First-principles data

Compound & Space group & Case & Theory & Remark & Result & expt. \\
\hline
YRu$_2$Ga$_2$C & P4/mmm, #123 & neutral Y on the Ru site (Y$_\text{Ru}$), calculated in a cell of 24 atoms & HSE06 & - & DOS near E$_F$ (about ±0.4 eV) 0.343 states/eV per atom & - \\
AuCuSn$_3$ & P-1, #2 & neutral Au on the Cu site (Au$_\text{Cu}$), calculated in a cell of 30 atoms & HSE06 & - & DOS near E$_F$ (about ±0.4 eV) 0.365 states/eV per atom & - \\
Sr$_2$Au$_4$AgZn$_3$ & P-4m2, #115 & neutral Zn vacancy (V$_\text{Zn}$) (4-fold site), calculated in a cell of 30 atoms & r2SCAN & - & DOS near E$_F$ (about ±0.4 eV) 0.359 states/eV per atom & - \\
ZnOsF$_6$ & R-3, #148 & Ta atom occupying an Os lattice site (Ta$_\text{Os}$), substitution level 1/4 & HSE06 & - & DOS near E$_F$ (about ±0.4 eV) 0.127 states/eV per atom; near-E$_F$ spin polarization -99.86 %; M$_{tot}$ per cell 5 μ_B; largest atomic spin magnetic moment 1.038 μ_B & - \\
ordered Mg$_{1.5}$Cd$_{0.5}$Cu$_3$Si & P3m1, #156 & - & r2SCAN & doubtful & DOS near E$_F$ (about ±0.4 eV) 0.210 states/eV per atom & - \\
Co$_3$Cu$_3$Te$_8$ & R-3m, #166 & neutral Cu on the Te site (Cu$_\text{Te}$) (next to 2 Co and 2 Cu), calculated in a cell of 28 atoms & PBEsol & - & DOS near E$_F$ (about ±0.4 eV) 0.505 states/eV per atom & - \\
CaTiSb$_2$ & R-3m, #166 & Hf atom occupying a Ti lattice site (Hf$_\text{Ti}$), doped with 14.3% hafnium & r2SCAN & - & DOS near E$_F$ (about ±0.4 eV) 0.395 states/eV per atom & - \\
ordered Hf$_{1.5}$Zr$_{0.5}$N & C2/m, #12 & - & HSE06 & - & DOS near E$_F$ (about ±0.4 eV) 0.505 states/eV per atom & - \\
CoPd3 & C2/m & - & LDA & - & DOS near E$_F$ (about ±0.4 eV) 1.268 states/eV per atom; near-E$_F$ spin polarization -36.96 %; largest atomic spin magnetic moment 1.970 μ_B & CoPd3 (alloy, Fm-3m): ordered moment = 2 μB (for Co, neutron diffuse scattering) \\
ordered NiSi$_{0.5}$Ge$_{0.5}$ & P2$_1$, #4 & - & PBEsol & - & DOS near E$_F$ (about ±0.4 eV) 0.416 states/eV per atom; excess enthalpy over a mechanical mixture of P213 NiSi and P213 NiGe 20.51 meV atom⁻¹ & - \\
SrPdRhGe$_2$ & P4/nmm, #129 & neutral Sr vacancy (V$_\text{Sr}$), calculated in a cell of 30 atoms & r2SCAN & - & DOS near E$_F$ (about ±0.4 eV) 0.431 states/eV per atom & - \\
Sr$_3$Pd$_6$Bi$_2$Sb & P-3m1, #164 & - & HSE12s & - & DOS near E$_F$ (about ±0.4 eV) 0.268 states/eV per atom & - \\
PdAl2 & Fm-3m & Ti substituting for Al, 1 in 32 & HSE06 & doubtful & DOS near E$_F$ (about ±0.4 eV) 0.319 states/eV per atom & - \\
Au2Sb & P63/mmc & Sn substituting for Sb, 1 in 8 & r2SCAN & - & DOS near E$_F$ (about ±0.4 eV) 0.364 states/eV per atom & - \\
BaMgAg & Pnma, #62 & - & PBEsol & - & DOS near E$_F$ (about ±0.4 eV) 0.696 states/eV per atom & - \\
NbRuIr2 & P4/mmm & - & HSE06 & - & DOS near E$_F$ (about ±0.4 eV) 0.482 states/eV per atom & - \\